{"compound": "LaZrNi4Ga2", "space_group": "P-6m2", "system": "Sn substituting for Ga, 1 in 8", "method": "GGA-PBEsol", "ΔE_sub [eV]": 0.27}
{"compound": "tetragonal Ta7Mo intermetallic", "space_group": "I4/mmm", "system": "(100) surface plane, 9.2 Å film", "method": "r²SCAN", "remark": "doubtful", "DOS within ~0.2 eV of E_F [states/eV per atom]": 1.051}
{"compound": "Ni2Cu3Al3", "space_group": "P-62m", "system": "neutral Cu vacancy, 24-atom cell", "method": "GGA-PBEsol", "DOS within ~0.4 eV of E_F [states/eV per atom]": 0.337}
{"compound": "tetragonal Mg7PbS4Se2Te2", "space_group": "I4mm", "method": "GGA-PBEsol", "effective mass of electrons [m_0]": 0.37}
{"compound": "hexagonal SnW2MoS8 (tin tungsten molybdenum sulfide)", "space_group": "P-6m2", "system": "As_S center (site 2 of 4), 1 in 24", "method": "r2SCAN+D3(BJ)", "lattice parameter along the a axis [Å]": 3.280, "length of lattice vector c [Å]": 24.38, "average distance from the dopant site to its 3 nearest neighbors [Å]": 2.543, "change in cell volume per atom [%]": -0.438}
{"compound": "monoclinic F2I2O6Sn", "space_group": "P21", "system": "two-dimensional structure, 1 layer", "method": "HSE06+D3", "calculated E_g^dir [eV]": 5.148, "experiment": "bulk F2I2O6Sn (P21): band gap 4.08 eV"}
{"compound": "ordered Cd0.6Zn0.4S", "system": "(100) slab, about 8 Å thick ({110} on the underlying cubic axes)", "method": "SCAN+rVV10", "electron affinity (EA) [eV]": 3.95}
{"compound": "Al4Si4TeSe3", "space_group": "Pm", "method": "r2SCAN+rVV10", "remark": "doubtful", "effective mass of electrons [m_0]": 0.71}